Q: What does PET-MAD-S 1.6 (machine-learned potential) give for HfRhZn2 (space group Cmm2) (remark: doubtful: it relaxed to a cell whose proportions differ from the given one's by over 8%)?
A: The shear modulus (Hill average) is 26.43 GPa, the Young's modulus (Hill average) is 73.58 GPa, the Poisson's ratio (Hill average) is 0.392, the longitudinal speed of sound in a polycrystal is 3.726 km/s, the transverse speed of sound in a polycrystal is 1.569 km/s and the elastic Debye temperature is 209.9 K.

Q: What does DFT-PBEsol give for CoGaRuZr (space group #216)?
A: The bulk modulus is 200 GPa.

Task: estimate the DFT-r2SCAN result for a neutral missing vanadium atom (Va_V) (site 1 of 3) in C2In2TiV3 (space group #156) (32-atom supercell).
Answer: density of states within about 0.4 eV of the Fermi level 0.574 states/eV per atom

In experiments on Ba2NiO6Os (Fm-3m), the ordered moment is 2.13 μB (for Ni, 5 K, neutron powder diffraction in 45 kOe).
Task: estimate the DFT-HSE06 result for double perovskite Ba2NiO6Os.
Answer: spin polarisation near the Fermi level 100 % and largest spin moment on one atom 1.791 μB

Task: estimate the AM05 result for a (100)-oriented Cl3FRb2V surface (space group #71) (8.4 Å thick film) (remark: not the ground state; doubtful: it includes the strain energy of another functional's geometry).
Answer: surface energy 0.31 J/m2

Q: What does DFT-r2SCAN give for a (010)-oriented Au3CuMg2 surface (space group #65) (13.4 Å thick film)?
A: The density of states within about 0.2 eV of the Fermi level is 0.301 states/eV per atom.

Task: estimate the DFT-PBEsol result for BH3Na (space group #2).
Answer: volume 9.3 Å³/atom

Q: What does DFT-HSE06 give for the (100) surface of CaHfV2O8 (space group I-4m2) (7.0 Å film)?
A: The calculated band gap is 4.47 eV.

Task: estimate the PBEsol+U result for a (010)-oriented BeTe2Zn surface (space group #33) (12.4 Å thick film).
Answer: calculated band gap 2.12 eV

Q: What does PET-MAD-S 1.6 (machine-learned potential) give for AsScY (space group #129)?
A: The volume is 22.4 Å³/atom.

Q: What does DFT-r2SCAN give for La substituting for Ba in Ba2BiTaO6 (space group R-3) (1 in 8)?
A: The lattice constant a is 6.148 Å, the lattice constant c is 14.54 Å, the mean distance from the doped site to its 3 nearest neighbours is 2.426 Å and the change in volume per atom is 0.583 %.

Task: estimate the DFT-HSE06 result for substitutional Ge on the Sb site (Ge_Sb) (site 6 of 8) in ordered In0.75Al0.25Sb (space group #8) (sublattice concentration 1/16) (remark: doubtful: it includes the strain energy of another functional's geometry).
Answer: substitution energy 1.15 eV

Q: What does DFT-r2SCAN give for a neutral missing Lu atom (V_Lu) in F3Lu (space group #221) (32-atom host supercell, Lu-rich regime)?
A: The formation energy is 20.60 eV.

Q: What does DFT-PBEsol give for a neutral Ti-on-Pd antisite in Ti2Pt3Pd3 (space group P63/mmc) (48-atom cell)?
A: The density of states within about 0.4 eV of the Fermi level is 0.489 states/eV per atom.

Q: What does DFT-HSE06 give for a (100)-oriented CoMo3Ni2Si3 surface (space group #44) (3.7 Å thick film) (remark: doubtful: it includes the strain energy of another functional's geometry)?
A: The surface energy is 1.77 J/m2.

Q: What does DFT-HSE06 give for a neutral Si-on-Al antisite in SrAlSiN3 (space group P21) (48-atom cell)?
A: The calculated widest gap near the Fermi level is 4.510 eV and the calculated gap between filled and empty levels is 0.000 eV.